First-principles data

At the r2SCAN level, Mn₃MoN₄ (#217) shows a maximum local magnetic moment of 3.42 Bohr magnetons, a magnetisation μ_0M of 0.00 T, a Fermi-level spin polarization magnitude of 0.00 % and a min(E_non-FM) − E_FM of -98 meV per magnetic atom.

At the r2SCAN level, Fe₈Si (#148) shows a maximum local magnetic moment of 2.74 Bohr magnetons, a magnetisation μ_0M of 2.27 T, a Fermi-level spin polarization magnitude of 30 % and a min(E_non-FM) − E_FM of 231 meV per magnetic atom.

At the r2SCAN level, Zr₂CuSi (#137) (remark: the magnetic order is undecided) shows a maximum local magnetic moment of 0.22 Bohr magnetons, a magnetisation μ_0M of 0.08 T, a Fermi-level spin polarization magnitude of 1 % and a min(E_non-FM) − E_FM of 0.0 meV per magnetic atom.

As measured, ScFeGe (hexagonal Fe2P-type, P-62m) has an ordered moment of 0.53 μB (single crystal, for Fe, 4 K, single-crystal neutron diffraction). According to r2SCAN, ScFeGe (Pnnm) has a maximum local magnetic moment of 2.57 Bohr magnetons, a magnetisation μ_0M of 0.00 T, a Fermi-level spin polarization magnitude of 0.00 % and a min(E_non-FM) − E_FM of -87 meV per magnetic atom.